{"compound": "InLaO₃", "space_group": "#194", "method": "r2SCANh", "computed energy band gap [eV]": 3.52}
{"compound": "zincblende HgS", "method": "TPSS", "computed energy band gap [eV]": 0.00, "experiment": "HgS (F-43m): optical gap 0.54 eV (film, absorption edge from transmission and reflection)"}